DFT results

Sn2Ba3O7 in I4/mmm by DFT (PBEsol) → conduction-band effective mass 0.36 mₑ
SnTiCa2O6 in Amm2 by DFT (PBE) → volume per atom 13.0 Å^3/atom
TaAs in I41md, +0.8% biaxial strain in the (001) plane by PET-OMat-S (machine-learned potential) → minimum optical phonon frequency ω_min at the Γ point (imaginary modes negative) 121.3 cm^-1
ScGaO3 in C2/m, in the unit cell of GaAlO3 by DFT (PBE) → mean nearest-neighbor separation 1.835 Å, average Sc-site bond length (6 nearest neighbors) 2.030 Å
GeSe in P6_3/mmc by DFT-LDA → Debye temperature ΘD from the average sound velocity 283.4 K
Co5Rh2Ru2Ta3 in Pmm2 by r2SCAN+rVV10 → DOS within ~0.4 eV of EF 0.857 states/eV per atom
wurtzite AlN in P63mc, +1.5% biaxial strain in the (0001) plane by DFT (PBEsol) → volume per atom 10.7 Å^3/atom [expt.: unstrained AlN (P63mc): volume = 10.43 Å³/atom (diffraction)]
HfTi3AlN3 in P-6m2 by DFT (PBEsol) → volume per atom 11.7 Å^3/atom
Cr4Sr2O9F2 in C2/m by PBE+U → maximum local spin moment 2.270 μ_B
MoWTe4 in P-6m2 by GW (G0W0@LDA) → calculated bandgap 1.03 eV
Sn3Mg5Na2 in I4/mmm, biaxial ε∥ = +1.5%, (001) plane by MACE-MPA-0 (machine-learned potential) → strain energy Es 0.707 meV per atom, mean in-plane stress σ∥ (positive = tensile) 0.269 GPa
CoFeTe2 in Imm2, biaxial ε∥ = +1.2%, (001) plane by DFT (PBEsol) → length of lattice vector a 3.981 Å, b-axis length 10.32 Å, lattice constant c 6.754 Å, ρ 8.852 g/cm^3, mean nearest-neighbor separation 2.531 Å, min. Te–1NN distance 2.556 Å
Mo2WTaSe8 in P3m1, biaxial ε∥ = -1%, (0001) plane by PBE+D3(BJ) → DOS within ~0.4 eV of EF 0.210 states/eV per atom, strain energy Es 2.977 meV per atom, mean in-plane stress σ∥ (positive = tensile) -2.282 GPa
ZrTaCSi in R3m, at 8 GPa by DFT (PBE) → volume per atom 14.5 Å^3/atom
TiZrHf2O8 in Pm by optB86b-vdW → calculated lowest direct bandgap 3.048 eV
Bi2InAg9 in P-6m2 by optB88-vdW → volume per atom 21.1 Å^3/atom
Zr3La2Na2O10 in I4/mmm by DFT (PBEsol) (remark: without LO-TO splitting) → highest Γ-point phonon frequency 772 cm^-1
ReMoW2S8 in P3m1, biaxial ε∥ = -0.8%, (0001) plane by PBE+D3(BJ) → DOS within ~0.4 eV of EF 0.242 states/eV per atom, strain energy Es 1.459 meV per atom, mean in-plane stress σ∥ (positive = tensile) -1.712 GPa
Mo2O5 in Cmmm by DFT-LDA → formation energy from the elements -2.42 eV/atom
Zr3Si3N8 in P-6 by vdW-DF2 → conduction-band effective mass 0.51 mₑ
L12 MnNi3 in Pm-3m by r2SCAN meta-GGA → DOS within ~0.2 eV of EF 0.491 states/eV per atom, spin polarization near the Fermi level -31.43 %, maximum local spin moment 3.628 μ_B [expt.: ordered moment = 3.18 μB (powder, for Mn, ordered, W = 0.905, neutron diffraction)]
In2B3P5 in Imm2 by PET-OMAD-S (machine-learned potential) → Debye temperature ΘD from the average sound velocity 504.5 K
ZrW3S4Se4 in P-6m2, biaxial ε∥ = -2.4%, (0001) plane by DFT (PBEsol) → DOS within ~0.4 eV of EF 0.283 states/eV per atom
Zr2MnLiF11 in C2/m by PBE+U → length of lattice vector a 9.033 Å, b-axis length 6.805 Å, lattice constant c 7.928 Å, angle between the a and c axes of the conventional cell 116.8 degrees